Simulation summary

Task: estimate the rVV10 result for As substituting for S (site 6 of 6) in Mo3ReS6Te2 in P1 (1 in 12).
Answer: near-Fermi-level density of states (DOS, window half-width ≈ 0.4 eV) 0.266 states/eV per atom

Task: estimate the HISS result for In<sub>8</sub>Sn<sub>3</sub>(110) surface in C2/m (film thickness 4.3 Å) (remark: doubtful).
Answer: near-Fermi-level density of states (DOS, window half-width ≈ 0.2 eV) 0.390 states/eV per atom

Q: What does optB88-vdW give for a nanosheet of LuSbI<sub>6</sub> in C2 (thickness 1 layer)?
A: The electron affinity (EA) is 3.63 eV.

Task: estimate the HSE06 result for AuAg<sub>3</sub>In(11-20) surface in R3m (film thickness 5.9 Å).
Answer: calculated E<sub>gap</sub> 0.00 eV

Q: What does PBEsol give for a neutral Cu-on-Rh antisite (next to 4 Al and 4 Cu) in Rh4CuAl3 in Pmmm (32-atom cell, from the pure elements)?
A: The ΔE<sub>f</sub> is 0.71 eV.

Task: estimate the PBEsol result for TiMnAl<sub>2</sub> in P4/mmm.
Answer: bulk modulus K 130 GPa

Task: estimate the r2SCAN result for a neutral Zn vacancy (14-fold site) in Cu<sub>4</sub>Zn<sub>8</sub>Sn in C2/m (supercell size: 26 atoms).
Answer: near-Fermi-level density of states (DOS, window half-width ≈ 0.4 eV) 0.281 states/eV per atom

Task: estimate the BEEF-vdW result for a (110) surface slab of Ti<sub>2</sub>NbCo (thickness ≈ 8 Å, indices referred to the ordered cell).
Answer: calculated E<sub>gap</sub> 0.00 eV

Task: estimate the HSE12s result for Sr<sub>2</sub>CaAu(010) surface in Pnma (film thickness 5.2 Å).
Answer: E<sub>vac</sub> − E<sub>F</sub> 2.40 eV

Task: estimate the PBEsol result for LaScPd5PtSi in Cm.
Answer: near-Fermi-level density of states (DOS, window half-width ≈ 0.4 eV) 0.371 states/eV per atom

Q: What does SevenNet-0 (machine-learned potential) give for Bi at the Sn position (site 3 of 3) in Sr<sub>2</sub>MgPt<sub>2</sub>Sn<sub>3</sub> in Cm (on 1 of 12 sublattice sites)?
A: The ΔE<sub>sub</sub> is 0.29 eV.

Task: estimate the PBEsol result for MnFe<sub>2</sub>PtNi<sub>2</sub> in P4mm (remark: not the ground state).
Answer: E<sub>form</sub> -0.04 eV/atom

Task: estimate the r2SCAN+rVV10 result for S at the O position (site 1 of 8) in HfTiGe<sub>2</sub>O<sub>8</sub> in Pm (x_S = 6.25%).
Answer: calculated largest eigenvalue gap in the neighborhood of the Fermi level 1.664 eV and calculated electronic gap between occupied and empty levels 1.664 eV

Task: estimate the HSE06 result for Mg<sub>2</sub>Ni<sub>3</sub>O<sub>8</sub> in C2/m.
Answer: a-axis lattice constant 9.910 Å, unit-cell edge length b 5.558 Å and unit cell dimension c 4.729 Å

Q: What does HSE06+D3(BJ) give for a nanosheet of Ta<sub>2</sub>CSb<sub>2</sub> in R-3m (3-layer slab)?
A: The calculated E<sub>gap</sub> is 0.00 eV.

Task: estimate the SevenNet-l3i5 (machine-learned potential) result for Co at the Pd position in PdAg<sub>5</sub> in Cmmm (on 1 of 6 sublattice sites).
Answer: ΔE<sub>sub</sub> 1.64 eV

Task: estimate the r2SCANh result for I substituting for Se (site 1 of 3) in BaYBSe4 in P21/m (1 in 16).
Answer: calculated largest eigenvalue gap in the neighborhood of the Fermi level 1.341 eV, calculated electronic gap between occupied and empty levels 1.341 eV, total magnetization of the cell 1 μB and maximum site-projected spin moment 0.275 μB

Task: estimate the HISS result for ScTi<sub>7</sub>In<sub>2</sub>C<sub>4</sub>P<sub>2</sub> in Cm (small pair separation).
Answer: near-Fermi-level density of states (DOS, window half-width ≈ 0.4 eV) 0.355 states/eV per atom

Q: What does r2SCAN+D3(BJ) give for Bi at the Sn position in Hf<sub>2</sub>ZrSnSe<sub>8</sub> in P3m1 (on 1 of 4 sublattice sites) (remark: doubtful: the moment doesn't fit the electron count, so bands are partly filled on this k-mesh)?
A: The total magnetization of the cell is 0.556 μB and the maximum site-projected spin moment is 0.058 μB.

Task: estimate the r2SCAN result for Te substituting for As (site 1 of 2) in Al5As3Sb2 in Cm (1 in 15) (remark: doubtful).
Answer: ΔE<sub>sub</sub> 1.22 eV

Task: estimate the PBEsol result for Ag<sub>2</sub>HgSiSTe<sub>3</sub> in Cm.
Answer: calculated E<sub>gap</sub> 0.31 eV

Q: What does r2SCAN give for Mg<sub>2</sub>CoCu<sub>3</sub>O<sub>6</sub> in Pm?
A: The near-Fermi-level density of states (DOS, window half-width ≈ 0.4 eV) is 0.249 states/eV per atom, the spin polarization ratio near the Fermi energy is -26.49 % and the maximum site-projected spin moment is 2.451 μB.

In experiments on undoped SiP (Cmc21), the band gap is 1.71 eV.
Task: estimate the HSE06+D3(BJ) result for a neutral Si vacancy in SiP in P-3m1 (supercell size: 36 atoms).
Answer: calculated largest eigenvalue gap in the neighborhood of the Fermi level 0.825 eV and calculated electronic gap between occupied and empty levels 0.000 eV

Task: estimate the r2SCAN+D3(BJ) result for a neutral Se-on-Ta antisite defect (site 2 of 2) in Ta<sub>2</sub>W<sub>2</sub>SSe<sub>7</sub> in P3m1 (supercell size: 36 atoms).
Answer: near-Fermi-level density of states (DOS, window half-width ≈ 0.4 eV) 0.235 states/eV per atom

Q: What does HSE06 give for ScGe in P2<sub>1</sub>/m?
A: The near-Fermi-level density of states (DOS, window half-width ≈ 0.4 eV) is 0.387 states/eV per atom, the G<sub>H</sub> is 65.40 GPa, the aggregate Young's modulus Y (VRH) is 160.7 GPa, the ν (Hill average) is 0.228, the polycrystalline longitudinal elastic wave velocity v<sub>l</sub> is 6.014 km/s and the aggregate shear-wave velocity V<sub>S</sub> is 3.569 km/s.

Task: estimate the HSE06 result for Zr<sub>6</sub>AlO(11-20) surface in R-3 (film thickness 12.5 Å).
Answer: E<sub>vac</sub> − E<sub>F</sub> 3.62 eV

Q: What does r2SCAN give for Sb at the Te position in Y<sub>2</sub>Se<sub>2</sub>Te in Immm (on 1 of 7 sublattice sites)?
A: The total magnetization of the cell is 1 μB and the maximum site-projected spin moment is 0.502 μB.

Task: estimate the PET-OMat-S (machine-learned potential) result for CdSnZn2Te4 in C2/m (remark: without LO-TO splitting).
Answer: top zone-centre optical mode 139 1/cm

Q: What does optB86b-vdW give for the (001) surface of PuSb in Fm-3m (12.3 Å film) (remark: doubtful: it includes the strain energy of another functional's geometry)?
A: The surface energy σ is 0.87 J/m^2.

Task: estimate the rMS-RPBEl result for a neutral Pt vacancy in IrPt3Sb8 in R-3 (24-atom cell).
Answer: near-Fermi-level density of states (DOS, window half-width ≈ 0.4 eV) 0.399 states/eV per atom

Task: estimate the MACE-MPA-0 (machine-learned potential) result for Hf<sub>3</sub>MoRu<sub>2</sub> in P4/mmm (remark: without LO-TO splitting).
Answer: top zone-centre optical mode 210 1/cm

Q: What does vdW-DF2 give for As at the Se position in LiHSe in Cc (on 1 of 24 sublattice sites)?
A: The total magnetization of the cell is 1 μB and the maximum site-projected spin moment is 0.357 μB.